Computed values

[HSE06 hybrid DFT] CdTi (P-6m2), on the lattice of MgTi: calculated band gap E_g = 0.0 eV
[HSE06 hybrid DFT] BaLaPd2Ga2 (P-3m1): lowest zone-center optical phonon frequency (negative if imaginary) = 51.70 cm-1
[HSE06 hybrid DFT] BaSrHf3Se8 (Cm) (remark: without LO-TO splitting): top zone-centre optical mode = 215 cm-1
[PBEsol+U] MnSe (Cmc2₁): maximum atom-resolved spin moment = 4.432 μ_B
[B3LYP] AlGa₃Te₆ (P1): Debye characteristic temperature from elastic data = 178.3 K
[r²SCAN+rVV10] PbCdTe₂ (P3m1): volume = 34 Å³/atom
[SevenNet-0 (machine-learned potential)] antiperovskite K₃OI: volume = 31 Å³/atom; vs measured: volume 29.49 Å³/atom (diffraction)
[DFT (PBEsol)] NaCa₂AgBr₆ (R3): compression modulus = 28 GPa
[DFT (PBEsol)] Cu₃AlS₄ (I4̄2m), +2.25% [001] uniaxial strain, lateral dimensions fixed: DOS within ~0.2 eV of E_F = 0.675 states/eV per atom, energy relative to the unstrained structure = 3.221 meV atom⁻¹, uniaxial stress (tension positive) = 2.609 GPa
[DFT (PBEsol)] TaNb₃AsN₃ (Pmm2): volume = 12 Å³/atom
[PBEsol+D3(BJ)] hexagonal La2O3 (P-3m1): volume = 16 Å³/atom; vs measured: La2O3 (Ia-3): volume 18.62 Å³/atom (diffraction)
[PBEsol+D3(BJ)] SrMgAgSn₂ (I4̄m2): volume = 24 Å³/atom
[r2SCAN meta-GGA] Sr3Ca3SnS8 (R-3m): formation energy = -2.1 eV per atom
[r2SCAN meta-GGA] Sc₂SnSiO₇ (Cm), constrained to the Sc₂SnGeO₇ lattice: mean NN distance = 1.831 Å, Si-site bond length averaged over the 4 nearest neighbours = 1.649 Å
[DFT (PBEsol)] LaPdGe₂Si (I4mm): DOS within ~0.2 eV of E_F = 0.263 states/eV per atom, G_Hill = 47.30 GPa, polycrystalline Young's modulus (Hill) = 123.5 GPa, C11 = 162.7 GPa, C12 = 77.36 GPa, C13 = 80.89 GPa
[B1WC] Ag2CdSiS4 (Pmn21), +1.6% biaxial strain in the (010) plane: calculated minimum direct band gap = 2.086 eV; vs measured: unstrained Ag2CdSiS4 (Pmn21): band gap 2.56 eV (powder, diffuse reflectance)
[HISS] MgAgZn (I4mm), constrained to the MgRhZn lattice (remark: doubtful: the k-mesh, or the interpolation on it, may be too coarse): DOS within ~0.2 eV of E_F = 0.225 states/eV per atom, ⟨v_F⟩ = 11.36 10⁵ m/s
[optB88-vdW] MgIn₂ (Cmmm): DOS within ~0.2 eV of E_F = 0.415 states/eV per atom
[SOGGA] Au₂AgZn (P4/mmm): formation energy = -0.2 eV per atom
[DFT (PBEsol)] SrScPt₂Ga₄ (Amm2): Debye characteristic temperature from elastic data = 263.6 K
[HSE06 hybrid DFT] Sr6ZrO8 (Fm-3m), +1.5% uniaxial strain along [111]: calculated band gap E_g = 5.2 eV
[r²SCAN+rVV10] Pb₄Zr₃O₁₀ (I4/mmm): formation energy = -2.5 eV per atom
[DFT (PBEsol)] Li₃AgBr₂ (I4/mmm) (remark: without LO-TO splitting): top zone-centre optical mode = 300 cm-1
[HSE06 hybrid DFT] AgCuIn (I4mm): calculated band gap E_g = 0.0 eV
[GAM] Sc2InY3N6 (P-3m1): formation energy = -0.8 eV per atom
[DFT (PBEsol)] CaMgLaAg (F4̄3m): formation energy = -0.2 eV per atom
[HSE06 hybrid DFT] LaPt2Cu2 (P4/mmm) (remark: without LO-TO splitting): top zone-centre optical mode = 231 cm-1
[HISS] Hf3ZrTi2Au3Cu3 (Cmm2), +1.2% uniaxial strain along [001]: calculated band gap E_g = 0.0 eV
[r2SCAN meta-GGA] HfZrTaNb₅S₁₂ (P1) (remark: doubtful): orientationally averaged effective hole mass (harmonic average) = 4.817 m₀
[PBEsol+D3(BJ)] H₂Mg₂O₃ (P3̄m1): volume = 8 Å³/atom
[WC] ScAu4 (I4/m), +1.6% uniaxial strain along [110]: DOS within ~0.2 eV of E_F = 0.283 states/eV per atom
[r2SCAN meta-GGA] CaMg₅Se₆ (C2/m), at a pressure of 8 GPa: total (electronic + ionic) dielectric constant = 12